Benchmark for YNiGe3 (Cmmm)

Superconducting temperature. Calculations give 0.51 K with r2SCAN, by Allen and Dynes formula, 0.44 K with DFT (r2SCAN) and 0.5 K with r2SCAN, by McMillan's formula. Experiment gives 0.46 K (by electrical resistivity and heat capacity, on a polycrystal).

Debye temperature. Calculations give 425 K with HSEsol, 408 K with MS2, 408 K with DFT-LDA, 398 K with DFT (PBEsol), 413 K with PBE0, 410 K with hybrid DFT (HSE06), 363 K with revPBE, 398 K with revPBE+D3, 398 K with DFT (r2SCAN), 403 K with r2SCAN+D4, 372 K with DFT (PBE), 359 K with RPBE, 411 K with r2SCANh and 405 K with r2SCAN+rVV10. Experiment gives 236 K (from the heat capacity, on a single crystal).

Band gap. Calculations give 0.00 eV with DFT (PBEsol), 0.00 eV with DFT (PBE), 0.00 eV with LAK, 0.00 eV with DFT-LDA, 0.00 eV with hybrid DFT (HSE06), 0.00 eV with DFT (r2SCAN) and 0.00 eV with HISS. Measurements give 0 eV (a metal, no gap).